DFT results

compound; space group; theory; result; lab value
cubic copper indium sulfide CuIn5S8; F-43m; HSE06; "computed smallest valence-to-conduction band separation at the same k-point 1.23 eV; computed Eg^SOC 1.14 eV"; CuIn5S8 (alloy, Fd-3m): smallest direct gap 1.62 eV (300 K, photoresponse edge of a surface barrier), band gap 1.28 eV (300 K, photoresponse edge of a surface barrier)
orthorhombic SrCaSn intermetallic; Pnma; HSE06; "computed smallest valence-to-conduction band separation at the same k-point 0.67 eV; calculated density 3.87 g/cm^3; formation energy ΔEcp relative to the most competing phases -35 meV/atom"; -
rhombohedral TlAsSe3; R3m; HSE06; computed smallest valence-to-conduction band separation at the same k-point 1.08 eV; -
Rb2PdP2; Cmcm; HSE06; "computed smallest valence-to-conduction band separation at the same k-point 2.02 eV; computed Eg^SOC 1.77 eV"; -
triclinic indium vanadium oxide InVO4; P-1; HSE06; "computed smallest valence-to-conduction band separation at the same k-point 3.91 eV; calculated density 5.53 g/cm^3"; InVO4 (phase not stated): density 4.61 g/cm³ (crystalline phase)
Zn2SnSiP4; I-4; HSE06; "computed smallest valence-to-conduction band separation at the same k-point 2.20 eV; calculated density 3.99 g/cm^3; formation energy ΔEcp relative to the most competing phases 8 meV/atom"; -
Ba2MgSi2O7; C2/c; HSE06; "computed smallest valence-to-conduction band separation at the same k-point 6.40 eV; computed Eg^SOC 6.25 eV"; Ba2MgSi2O7 (phase not stated): band gap 7.44 eV (approximate, host of Eu-doped phosphor, photoluminescence excitation)
tetragonal CuGa3As2Te2; P-4m2; HSE06; "computed smallest valence-to-conduction band separation at the same k-point 0.93 eV; computed Eg^SOC 0.76 eV"; -
GaAl2Sb3; Cc; HSE06; computed smallest valence-to-conduction band separation at the same k-point 1.56 eV; -
tetragonal CuPS3; P4_2/mnm; HSE06; computed smallest valence-to-conduction band separation at the same k-point 2.35 eV; band gap 2.2 eV (298 K, UV-vis diffuse reflectance)
K2NiF4-type Rb2MgF4; I4/mmm; HSE06; computed smallest valence-to-conduction band separation at the same k-point 8.88 eV; -
orthorhombic barium yttrium telluride BaY2Te4; Pnma; HSE06; "computed smallest valence-to-conduction band separation at the same k-point 1.42 eV; computed Eg^SOC 1.18 eV"; -